SrSe₃ in P4̄ by HSE06 => calculated smallest valence-to-conduction band separation at the same k-point 1.99 eV
CrTaO₄ in P2/m by r²SCAN+U => calculated smallest valence-to-conduction band separation at the same k-point 1.47 eV [experiment: CrTaO4 (alloy, P42/mnm): band gap 2.82 eV (UV-vis diffuse reflectance)]
KAsP2O7 in C2 by HSE06 => calculated smallest valence-to-conduction band separation at the same k-point 6.33 eV, calculated band gap with SOC 6.23 eV
GeSb2I2 in R-3m by HSE06+D3 => calculated smallest valence-to-conduction band separation at the same k-point 0.96 eV, volumetric mass density 5.75 g/cm^3, signed distance to the hull of all other phases (positive above) 70 meV per atom
PdS2 in P21/c by HSE06 => calculated smallest valence-to-conduction band separation at the same k-point 1.79 eV
YInO₃ in R3̄ by HSE06+D3 => calculated smallest valence-to-conduction band separation at the same k-point 5.12 eV, volumetric mass density 6.30 g/cm^3, signed distance to the hull of all other phases (positive above) 48 meV per atom
full-Heusler Fe2TiGe in Fm-3m by HSE06 => calculated smallest valence-to-conduction band separation at the same k-point 1.79 eV
Na₂AuP in Cmcm by HSE06 => calculated smallest valence-to-conduction band separation at the same k-point 0.81 eV, volumetric mass density 5.24 g/cm^3
(NO)(PF6) in I213 by HSE06 => calculated smallest valence-to-conduction band separation at the same k-point 4.75 eV
La₃Ga₃Cr₂O₁₂ in Ia3̄d by r²SCAN+U => calculated smallest valence-to-conduction band separation at the same k-point 3.24 eV
CuAu-ordered AgInS₂ by HSE06 => calculated smallest valence-to-conduction band separation at the same k-point 1.31 eV [experiment: AgInS2 (I-42d): band gap 1.87 eV (300 K)]
TlAgCd₂Te₄ in Pmn2₁ by HSE06 => calculated smallest valence-to-conduction band separation at the same k-point 0.75 eV
RuAsSe in P21/c by HSE06 => calculated smallest valence-to-conduction band separation at the same k-point 2.05 eV
Sr2AlNbO6 in Fm-3m by HSE06 => calculated smallest valence-to-conduction band separation at the same k-point 4.61 eV, volumetric mass density 5.54 g/cm^3, signed distance to the hull of all other phases (positive above) -30 meV per atom
LiGaGe₂N₄ in Pmn2₁ by HSE06 => calculated smallest valence-to-conduction band separation at the same k-point 3.63 eV, volumetric mass density 5.28 g/cm^3, signed distance to the hull of all other phases (positive above) 17 meV per atom
Cs₂HgSiTe₄ in C2/c by HSE06 => calculated smallest valence-to-conduction band separation at the same k-point 1.65 eV
olivine LiInGeO₄ by HSE06 => calculated smallest valence-to-conduction band separation at the same k-point 4.29 eV, calculated band gap with SOC 4.29 eV, volumetric mass density 5.24 g/cm^3, signed distance to the hull of all other phases (positive above) -7 meV per atom
ThTi₃O₈ in P2/c by HSE06 => calculated smallest valence-to-conduction band separation at the same k-point 4.49 eV, calculated band gap with SOC 4.40 eV, volumetric mass density 6.13 g/cm^3, signed distance to the hull of all other phases (positive above) 35 meV per atom
(S₁₂)(CO₂) in C2/m by HSE06+D3 => calculated smallest valence-to-conduction band separation at the same k-point 3.35 eV, volumetric mass density 1.99 g/cm^3, signed distance to the hull of all other phases (positive above) 28 meV per atom
ScTaCo₂Bi₂ in I4̄2d by r2SCAN => calculated smallest valence-to-conduction band separation at the same k-point 1.19 eV
α-AlF₃ in R3̄c by HSE06 => calculated smallest valence-to-conduction band separation at the same k-point 10.52 eV [experiment: band gap 11.0 eV (approximate value)]
Bi2Se2Cl7 in P4/n by HSE06 => calculated smallest valence-to-conduction band separation at the same k-point 2.23 eV
Ra4Ba4PtHf7O24 in P3m1 by HSE06 => calculated smallest valence-to-conduction band separation at the same k-point 4.27 eV, calculated band gap with SOC 4.17 eV
chalcopyrite ZnSnSb₂ by HSE06 => calculated smallest valence-to-conduction band separation at the same k-point 0.58 eV [experiment: band gap 0.4 eV (chalcopyrite, 298 K)]
CuGaGeSiAs₄ in I4̄ by HSE06 => calculated smallest valence-to-conduction band separation at the same k-point 1.07 eV, volumetric mass density 5.11 g/cm^3, signed distance to the hull of all other phases (positive above) -3 meV per atom
BeSiSb₂ in Pna2₁ by r2SCAN => calculated smallest valence-to-conduction band separation at the same k-point 0.79 eV
SrSb4Te6I2 in C2221 by HSE06 => calculated smallest valence-to-conduction band separation at the same k-point 1.19 eV, calculated band gap with SOC 1.06 eV
TiV₂O₆ in Amm2 by r²SCAN+U => calculated smallest valence-to-conduction band separation at the same k-point 0.92 eV
ThMg₄As₄ in R3̄m by HSE06 => calculated smallest valence-to-conduction band separation at the same k-point 1.80 eV
LiNbO2F2 in P21 by r²SCANh => calculated smallest valence-to-conduction band separation at the same k-point 4.58 eV, calculated band gap with SOC 4.53 eV, volumetric mass density 4.16 g/cm^3, signed distance to the hull of all other phases (positive above) 46 meV per atom
Ge₃As₂Te₆ in Cm by HSE06 => calculated smallest valence-to-conduction band separation at the same k-point 0.65 eV
NiPdP₄ in P1̄ by HSE06 => calculated smallest valence-to-conduction band separation at the same k-point 1.27 eV